Computed values

| formula | space group | case | theory | remark | result | experimental value |
|---|---|---|---|---|---|---|
| LiZnP | F-43m, No. 216 | neutral Li-on-Zn antisite, 24-atom supercell | PBE+D3(BJ) | - | theoretical widest gap near the Fermi level 1.364 eV; theoretical gap between filled and empty levels 0.000 eV | undoped LiZnP (half-Heusler, F-43m): band gap 2.04 eV |
| elpasolite Na2LiAlH6 | - | substitutional Pb on the Li site, 1 out of 4 | mBJ | - | theoretical widest gap near the Fermi level 3.095 eV; theoretical gap between filled and empty levels 0.000 eV | - |
| HfSiO4 | F-43m | neutral Si vacancy, 24-atom cell | HSE06@PBE | - | theoretical widest gap near the Fermi level 2.535 eV; theoretical gap between filled and empty levels 1.306 eV; net spin moment of the cell 4 μB; largest spin moment on one atom 0.701 μB | undoped HfSiO4 (amorphous): band gap 6.0 eV |
| ScGeBi3Te7 | P3m1, No. 156 | neutral Te vacancy (site 7 of 7), 36-atom supercell | hybrid DFT (HSE06) | doubtful: a missing or small moment may come from starting with too little spin, or none | theoretical widest gap near the Fermi level 0.980 eV; net spin moment of the cell 0.000 μB; largest spin moment on one atom 0.001 μB | - |
| tetragonal WO3 | P4/ncc, No. 130 | substitutional N on the O site (next to 1 W), 8.33% N substitution | PBE0 | doubtful | theoretical widest gap near the Fermi level 0.984 eV | undoped WO3 (P21/c): band gap 2.8 eV (approximate) |
| Hf2ZrSnO8 | Pmmm | Y substituting for Hf (site 1 of 2), 1 in 4 | DFT (r2SCAN) | doubtful: the moment doesn't fit the electron count, so bands are partly filled on this k-mesh | theoretical widest gap near the Fermi level 2.760 eV; theoretical gap between filled and empty levels 0.000 eV | - |
| GeSi2N4 | Cc, No. 9 | - | HSE06@PBE | - | theoretical widest gap near the Fermi level 4.727 eV; theoretical gap between filled and empty levels 4.727 eV | - |
| B2AlAsSb2 | P3m1, No. 156 | - | DFT-PBE | - | theoretical widest gap near the Fermi level 0.755 eV; theoretical gap between filled and empty levels 0.755 eV | - |
| In2AlAs3 | P3m1, No. 156 | neutral As-on-In antisite (site 2 of 2), 24-atom supercell | hybrid DFT (HSE06) | - | theoretical widest gap near the Fermi level 0.299 eV; theoretical gap between filled and empty levels 0.299 eV | - |
| ordered In1.5Ga0.5O3 | R3, No. 146 | substitutional Ge on the Ga site, 1 out of 4 | DFT (LDA) | doubtful | theoretical widest gap near the Fermi level 0.771 eV | - |
| Cu2GaAlO4 | P-3m1, No. 164 | with -1.2% equibiaxial strain applied parallel to (0001) | PBE+D3 | - | theoretical widest gap near the Fermi level 1.431 eV; theoretical gap between filled and empty levels 1.431 eV | unstrained CuAl0.5Ga0.5O2 (alloy, R-3m): band gap 2.84 eV (optical absorption) |
| C54 RuAl2 | - | - | r²SCANh | - | theoretical widest gap near the Fermi level 0.625 eV; theoretical gap between filled and empty levels 0.625 eV | band gap 0.3 eV (polycrystal, 95% dense, Arrhenius fit of resistivity above 500 K) |
| CSi5N8 | I-4, No. 82 | - | DFT-PBE | - | theoretical widest gap near the Fermi level 2.217 eV; theoretical gap between filled and empty levels 2.217 eV | - |
| LaLuO3 | Pnma | - | DFT-PBEsol | - | theoretical widest gap near the Fermi level 4.165 eV; theoretical gap between filled and empty levels 4.165 eV | optical gap 5.6 eV (at an unstated temperature, on a single crystal) |
| ordered Sc0.25In0.75N | P4/mmm, No. 123 | with -3% equibiaxial strain applied parallel to (001) | HSE03 | - | theoretical widest gap near the Fermi level 1.137 eV; theoretical gap between filled and empty levels 1.137 eV | - |
| GaAl2N3 | Cmc21 | neutral N-on-Al antisite (site 2 of 2), 24-atom cell | DFT-PBE | - | theoretical widest gap near the Fermi level 0.397 eV; theoretical gap between filled and empty levels 0.059 eV | GaAl2N3 (alloy, P63mc): band gap 4.87 eV (film, optical transmittance and reflectance) |
| ordered MgS0.5Se0.5 | R3m, No. 160 | substitutional Cl on the Se site (site 1 of 2), 1 out of 8 | DFT (r2SCAN) | - | theoretical widest gap near the Fermi level 3.061 eV; theoretical gap between filled and empty levels 0.000 eV | - |
| Ti3GeO8 | Cm | - | optB88-vdW | - | theoretical widest gap near the Fermi level 2.368 eV; theoretical gap between filled and empty levels 2.368 eV | - |
| ZrMo2O8 | - | 2D sheet | DFT-PBE | - | theoretical widest gap near the Fermi level 3.224 eV; theoretical gap between filled and empty levels 3.224 eV | - |
| AlN | Fm-3m, No. 225 | substitutional C on the N site, 1 out of 16 | DFT-PBEsol | - | theoretical widest gap near the Fermi level 3.992 eV; theoretical gap between filled and empty levels 0.000 eV | undoped AlN (phase not stated): band gap 6.2 eV (extrapolated to 0 K, Varshni fit) |
| cubic Cs3AlF6 | Fm-3m, No. 225 | neutral Al vacancy, 40-atom supercell | HSE06@PBE | - | theoretical widest gap near the Fermi level 5.964 eV; theoretical gap between filled and empty levels 1.397 eV; net spin moment of the cell 3 μB; largest spin moment on one atom 0.302 μB | - |
| MgZn5O6 | P3m1, No. 156 | substitutional N on the O site (site 5 of 6), 5.56% N substitution | MS2 | - | theoretical widest gap near the Fermi level 0.861 eV; theoretical gap between filled and empty levels 0.000 eV | - |
| Ge7Si3 | R3m | - | r²SCAN+rVV10 | - | theoretical widest gap near the Fermi level 0.633 eV; theoretical gap between filled and empty levels 0.633 eV | - |
| ordered Mg0.75Zn0.25O | R-3m, No. 166 | neutral Mg-on-Zn antisite, 32-atom supercell | HSE06+D3(BJ) | - | theoretical widest gap near the Fermi level 5.074 eV; theoretical gap between filled and empty levels 5.074 eV | - |